HSE06 gives rhombohedral ordered Ba0.8Sr0.2Te (No. 166) (uniaxial strain ε = +3.6% along [0001]) (remark: without LO-TO splitting) an ω_max(Γ) of 145 cm^-1.
Tersoff (force field) predicts that trigonal ordered Si0.5Ge0.5 (No. 156) (pressurized to 1.5 GPa) (remark: without LO-TO splitting) has an ω_max(Γ) of 456 cm^-1. Experimentally, Si0.5Ge0.5 (diamond-type random alloy, Fd-3m) has a highest zone-centre phonon of 490 cm⁻¹ (film, 300 K, Raman scattering).
PBEsol gives orthorhombic YSc2InN4 (No. 65) (-0.5% (001) biaxial strain) (remark: without LO-TO splitting) an ω_max(Γ) of 628 cm^-1.
PET-OMat-S (machine-learned potential) predicts that ZrNbAl4 (F-43m) (remark: without LO-TO splitting) has an ω_max(Γ) of 505 cm^-1.